- delafossite YCuO2 (space group R-3m), +1.2% equibiaxial strain in (10-10): r2SCAN atomic volume 15.6 Å³ per atom
- C4H4O2 (space group P-1), at a pressure of 1 GPa: HSE06+D3 cell parameter a 4.847 angstrom, lattice parameter b 6.679 angstrom, c-axis lattice parameter 6.875 angstrom, crystal density 1.479 g/cm^3, mean nearest-neighbour distance 1.127 angstrom, shortest O nearest-neighbour distance 1.015 angstrom [measured: C4H4O2 (P-1): a = 5.016, b = 6.926, c = 7.084 Å (single crystal, 118 K, single-crystal X-ray diffraction, on the paper's own axes)]